A freestanding sheet of AgBiP₂Se₆ in R3̄ (2L) was studied in r²SCAN+D3(BJ), where its ionization energy equals 5.7 eV.
Within r2SCAN, the Cu₅Ni (0 1 0) surface in C2/m (thickness t = 5.4 Å) is found to have a work function of 4.7 eV.
the zinc-blende TeZn (1 1 0) surface (thickness t = 13.1 Å) was studied in HSEsol, where its ionization energy equals 5.8 eV. When it is measured, the ionisation energy is 5.76 eV ((110) face).
Within r2SCAN, bromine at the selenium position (BrSe) (site 3 of 5) in Cd₃Hg₃SSe₅ in P3m1 (1 of 15 replaced) is found to have a substitution energy of 0.2 eV.
Within PET-OMAD-S (machine-learned potential), Hf3W3C2N4 in P321 is found to have a shear modulus (Hill average) of 184.7 GPa, a Young's modulus (Hill average) of 456.7 GPa, a highest zone-centre vibration of the computed cell of 708.3 cm⁻¹ and an energy of mixing from HfWN2 and HfWC2 in the P-6m2 structure of -80.41 meV/atom.
Li substituting for Zn in Mg2Zn2SiGeS8 in C2/m (1 in 4) was studied in r²SCAN+D3(BJ)-ATM, where its calculated widest gap near the Fermi level equals 0.226 eV and its calculated gap between filled and empty levels equals 0.000 eV.
Within PBE, the Co₂GeSi (1 0 0) surface in P2₁ (thickness t = 9.1 Å) is found to have a surface energy of 1.4 J/m2.
Within HSE06@PBE, the CdHgS₄Zn₂ (0 1 0) surface in Cm (thickness t = 7.9 Å) is found to have an electron affinity of 3.9 eV.
Within r2SCAN, magnesium at the chromium position (MgCr) in AgCrSe₄Zr in P2/m (1 of 4 replaced) (remark: doubtful: the moment doesn't fit the electron count, so bands are partly filled on this k-mesh) is found to have a net spin moment of the cell of 8.298 μB and a largest spin moment on one atom of 2.887 μB.
Within r2SCAN, a neutral missing chlorine atom (VCl) in Cl₆NiRb₂Zn in P3̄ (supercell size: 30 atoms) is found to have a mean outward shift of the defect site's first shell of neighbours of 0.175 Å and a largest shift of a host atom of 0.281 Å.
A freestanding sheet of paralaurionite (ClHOPb) (thickness 1 layer) was studied in LAK, where its calculated band gap equals 4.1 eV.
Lanthanum at the zirconium position (LaZr) in Hf₂O₈TiZr in P4̄2m (1 of 4 replaced) was studied in r²SCAN+D3(BJ)-ATM (remark: doubtful), where its net spin moment of the cell equals 0.000 μB and its largest spin moment on one atom equals 0.000 μB.
In2Ga2SSe3 in P3m1 was studied in PBE+D3(BJ), where its lattice constant a equals 3.852 Å, its lattice constant c equals 16.36 Å, its density equals 5.042 g/cm³, its mean distance to the nearest neighbour equals 2.538 Å and its mean distance from S to its 3 nearest neighbours equals 2.529 Å.
the C₃Nb₂Ta₂ (112̄0) surface in R3m (thickness t = 7.8 Å) was studied in PBE, where its work function equals 3.9 eV.
Within HSE06@PBE, a neutral Pb vacancy in matlockite (PbFCl) in P4/nmm (24-atom cell) (remark: doubtful) is found to have a calculated gap between filled and empty levels of 1.146 eV.
MoW₄ in C2/m was studied in PBEsol, where its lattice constant a equals 3.151 Å, its lattice constant b equals 22.27 Å and its lattice constant c equals 2.727 Å.
Within HSE06@PBE, the LiORb (112̄0) surface in P6₃/mmc (thickness t = 5.1 Å) is found to have a calculated band gap of 2.6 eV.
YScN2 in C2/m was studied in PET-MAD-S 1.6 (machine-learned potential), where its formation energy equals -2.1 eV/atom.
A neutral missing silicon atom (VSi) in BaSi₂ in P6/mmm (supercell of 36 atoms, under barium-rich conditions) was studied in PBEsol, where its formation energy equals -0.3 eV.
Within PW91, the In₃P₂Sb (1 0 0) surface in I4̄m2 (thickness t = 8.6 Å) (remark: doubtful: it includes the strain energy of another functional's geometry) is found to have a surface energy of 0.4 J/m2.
As₃Ga₅Sb₂ in C2 was studied in PBE, where its volume equals 26 Å³/atom.
A freestanding sheet of rhombohedral BN (4L) was studied in LDA, where its cleavage energy equals 0.2 J/m2.
Within HSE06, SiGe5 in I-4m2 is found to have a calculated widest gap near the Fermi level of 1.004 eV and a calculated gap between filled and empty levels of 1.004 eV.
Within PW91, lead at the gallium position (PbGa) (site 1 of 2) in AlGa₂N₃ in P6₃mc (1 of 12 replaced) (remark: doubtful: it includes the strain energy of another functional's geometry) is found to have a substitution energy of 4.1 eV.